PBE0+SOC predicts that Al2GeS in I-42d, #122 (-1.5% biaxial strain in the (110) plane) has a computed band gap of 2.4 eV. GGA-PBEsol gives ordered In0.2Ga0.4Al0.4As in I-4m2, #119 a hole mass (harmonic mean over directions) of 0.117 m_e, a shear modulus (Hill average) of 37.38 GPa, a Young's modulus (Hill average) of 94.66 GPa, an elastic constant C11 of 124.8 GPa and an elastic constant C12 of 26.96 GPa. GGA-PBEsol predicts that ordered MgTe0.5Se0.5 in P4/mmm, #123 (1 + 1 superlattice) has a volume of 23 Å³ per atom. r²SCAN gives Y2CrN in R-3m, #166 a formation energy of -0.7 eV per atom. r²SCAN predicts that SrNi2Ga3 in P6/mmm, #191 has a resistivity from phonons at 300 K (in the basal plane) of 41.79 μΩ cm, a resistivity from phonons at 300 K (along c) of 24.05 μΩ cm, an electron-phonon coupling constant λ of 0.859 and an electrons' mean free path at 300 K of 3.733 nm. GGA-PBEsol predicts that Ca2Ag3Au in R-3m has an elastic constant C33 of 109.1 GPa, an elastic constant C44 of 18.02 GPa, a Poisson's ratio (Hill average) of 0.368, a longitudinal speed of sound in a polycrystal of 3.565 km/s, a transverse speed of sound in a polycrystal of 1.630 km/s and an elastic Debye temperature of 198.1 K. SOGGA predicts that ordered Ga0.2Al0.8P0.4As0.6 in Imm2, #44 has a formation energy of -0.4 eV per atom. HSE gives Cd3Mg3S2Se4 in P3m1 a computed smallest direct gap of 2.247 eV and a hole mass (harmonic mean over directions) of 0.514 m_e. GGA-PBEsol gives MgTlO6I in P312 (at 12 GPa) a lowest optical phonon at the zone centre (negative if imaginary) of 69.80 cm⁻¹. HSE predicts that rock-salt scandium monosulfide in Fm-3m, #225 (+3.6% uniaxial strain along [110], other dimensions held) has a lowest optical phonon at the zone centre (negative if imaginary) of 290.3 cm⁻¹. GGA-PBEsol gives ordered In0.2Ga0.8P in R3m, #160 an elastic constant C13 of 40.05 GPa, an elastic constant C33 of 165.3 GPa, an elastic constant C44 of 41.26 GPa, a Poisson's ratio (Hill average) of 0.254, a Vickers hardness (empirical estimate) of 7.084 GPa and a longitudinal speed of sound in a polycrystal of 5.745 km/s. MVS gives ScRu2RhB2 in Cmmm, #65 a density of states within about 0.2 eV of the Fermi level of 0.552 states/eV per atom. HSE06+D3(BJ) predicts that ordered Ti0.25Zr0.75Se0.25Te1.75 in Pm, #6 has a computed band gap of 0.0 eV. HSE gives LiMgAs in F-43m a computed band gap of 2.0 eV. r²SCAN predicts that In8NP7 in P-4m2 has a volume of 24 Å³ per atom. r²SCAN predicts that CoPtBr6 in R-3 has a lowest optical phonon at the zone centre (negative if imaginary) of 62.11 cm⁻¹. PET-OMat-S (machine-learned potential) gives HgWO4 in I41/a a volume of 14 Å³ per atom. As measured, HgWO4 (C2/c) has a volume of 13.47 Å³/atom (295 K, diffraction). r²SCAN predicts that Sc5TiIn2N2 in I4/mmm has a volume of 17 Å³ per atom. SCAN+rVV10 gives Zr3N2 in R-3m, #166 (at 4.5 GPa) a volume of 14 Å³ per atom. OFR2 gives AlSnCu in Ima2, #46 a formation energy of 0.0 eV per atom. GGA-PBEsol gives Li3TaSe4 in P-43m, #215 a bulk modulus of 10 GPa. optPBE-vdW predicts that HfAlSe in P4/nmm, #129 has a formation energy of -0.8 eV per atom. GGA-PBEsol gives sodium cadmium phosphate (NaCdPO4) in I-4, #82 a mean electron effective mass of 0.53 electron masses. r2SCAN+rVV10 predicts that Ba2CaF6 in Immm (remark: doubtful) has a hole mass (harmonic mean over directions) of 4.404 m_e.